Simulation summary

Crystal & Symmetry & Case & observed & Method & Remark & Result \\
\hline
LiH3NBr & P21 & - & - & HSE06+D3 & - & average volume per atom 13 A^3/atom \\
Pb3O4 & Pbam & at 3 GPa & Pb3O4 (P42/mbc) at ambient pressure: volume 18.20 Å³/atom (293 K, diffraction) & r²SCAN & - & average volume per atom 16 A^3/atom \\
HfMoS2Te2 & P3m1 & - & - & SCAN & - & electronic density of states near the Fermi level (within about 0.2 eV) 0.293 states/eV per atom \\
KCuBi2O2Se2 & P-4m2 & - & - & GGA-PBEsol & without LO-TO splitting & highest Γ-point phonon frequency 397 cm⁻¹ \\
cubic ZrCuF6 & Fm-3m & - & - & r²SCAN & - & average volume per atom 16 A^3/atom \\
Co2Pt4AuCu & P4mm & - & - & MS1 & doubtful: it includes the strain energy of another functional's geometry & formation energy -0.2 eV per atom \\
In4AlP4Sb & Imm2 & at 2 GPa & - & GGA-PBEsol & - & strong-absorption edge at α = 10 × 10⁴ cm⁻¹ 2.010 eV; 589 nm reflectivity 36.81 %; index of refraction n for 589 nm light 4.007; index of refraction n for 193 nm light 1.046; extinction coefficient at 193 nm 2.408 \\
AlB4N5 & I-4 & -3% uniaxial strain along [001] & - & r²SCAN & - & directionally averaged hole effective mass (harmonic mean) 0.596 m_0; ΔE vs. the undeformed cell 10.39 meV per atom; uniaxial stress (tension positive) -15.91 GPa \\
Ni3AuC & Pm-3m & - & - & GGA-PBEsol & - & c44 46.08 GPa; largest single-site spin moment (m_max) 0.166 μB; ν_VRH 0.374; v_L (polycrystal) 5.213 km s⁻¹; isotropic aggregate V_S 2.337 km s⁻¹; Debye temperature (elastic) 354.1 K \\
Na2ScAsSe2S2 & P2/m & on the lattice of Na2ScSbSe2S2 & - & optPBE-vdW & doubtful & average electron effective mass 0.27 m_0 \\
Li3NbO4 & I-42m & - & - & r2SCAN-L & - & formation energy -2.6 eV per atom \\
BiOF & R-3m & - & - & r²SCAN & - & average electron effective mass 0.52 m_0 \\
Pt10SnPb & Pmmm & - & - & DFT-LDA & doubtful: it includes the strain energy of another functional's geometry & formation energy -0.1 eV per atom \\
Sc4PdCu2Ga & R-3m & - & - & PET-OMAD-S (machine-learned potential) & - & lowest ω_opt(Γ) (< 0 if imaginary) 71.60 cm⁻¹ \\
Ru2NiAl3 & P4/mmm & - & - & PBEsol+DMFT & - & maximum long-time d-shell magnetic moment in the paramagnetic phase 0.095 μB; max. d-shell μ_inst 1.369 μB; quasiparticle mass renormalization 1.170 \\
Mn4Fe5Si3 & Imm2 & - & - & SevenNet-0 (machine-learned potential) & - & formation energy -0.3 eV per atom \\
SrIn & R-3m & started as R-3m & - & HSE & - & Debye temperature (elastic) 181.3 K \\
LaNiO6Br & P312 & - & - & r²SCAN & not the ground state & c33 193.3 GPa; c44 57.00 GPa \\
Sr3RuFe2O9 & P4/mmm & - & - & GGA-PBEsol & - & net magnetization 0.5 μB/atom \\
Co8P8Te5Se3 & P1 & -3% biaxial strain in the (001) plane & - & PET-OMAD-S (machine-learned potential) & - & average volume per atom 15 A^3/atom \\
HfVSn2S8 & P3m1 & no spin & - & DFT-LDA & doubtful: it includes the strain energy of another functional's geometry & energy relative to the solution obtained from ferromagnetic initial spins 107.7 meV per V atom \\
InZrN2 & R-3m & - & - & DFT-LDA & doubtful: it includes the strain energy of another functional's geometry & total-energy difference E − E(ordered P4/mmm) 32.08 meV per atom \\
Nb3TiN3 & Immm & - & - & GGA-PBEsol & - & formation energy -1.3 eV per atom \\
ordered Ga0.875Al0.125S & P3m1 & -1% biaxial strain in the (0001) plane & - & rVV10 & - & directionally averaged hole effective mass (harmonic mean) 0.437 m_0; ΔE vs. the undeformed cell 1.851 meV per atom; average in-plane stress (tensile positive) -1.349 GPa \\